First-principles data

We ran optB88-vdW on Na3As [Fm-3m] and found that its volume is 22.6 Å^3/atom. In experiments on Na3As (P63/mmc), the volume is 25.17 Å³/atom (diffraction).

When LiBiHf2O6 [I-42m] is calculated with DFT (PBEsol), the volume is 12.8 Å^3/atom.